First-principles data

## monoclinic Bi4Se3Te3 (P2/m), freestanding sheet, 1 layer
LDA results
ΔHf: -0.25 eV atom⁻¹

## D023 Al3Zr
LDA results
remark: doubtful: it includes the strain energy of another functional's geometry
ΔHf: -0.52 eV atom⁻¹
experimental value: formation enthalpy -206 kJ/mol (at 298 K, by solution calorimetry)

## CrBr2 (C2/m), sheet, 1 layer
LDA results
remark: not the ground state
VBM depth below vacuum: 4.97 eV

## (010) orthorhombic Sn8AuNi surface (C222), 17.5 Å film
r2SCAN results
surface formation energy: 0.40 J/m^2